PET-OMat-S (machine-learned potential) run on CoNiAl2 (Cmmm) finished: volume = 11.8 Å³ per atom
DFT (PBEsol) run on Ca2PbSn5 (Pmmm) finished: volume = 26.3 Å³ per atom
PET-MAD-S 1.6 (machine-learned potential) run on TiSi2 (I4/mmm) finished: volume = 14.1 Å³ per atom; vs experiment: TiSi2 (Fddd): volume 14.14 Å³/atom (diffraction)
rev-vdW-DF2 run on W4S3Se4Te (P3m1) finished: volume = 20.2 Å³ per atom
SevenNet-0 (machine-learned potential) run on Sr2Pd2In (C2/c), +1.5% (100) biaxial strain finished: volume = 26.7 Å³ per atom; vs experiment: unstrained Sr2Pd2In (C2/c): volume 25.54 Å³/atom (diffraction)
DFT (PBE) run on CdSb (Fm-3m) finished: volume = 27.1 Å³ per atom; vs experiment: CdSb (Pbca): volume 28.46 Å³/atom (diffraction)
DFT (r2SCAN) run on ThPtSn (F-43m) finished: volume = 26.2 Å³ per atom
SevenNet-l3i5 (machine-learned potential) run on BaTiGe (P4/nmm), +0.8% (001) biaxial strain finished: volume = 31.3 Å³ per atom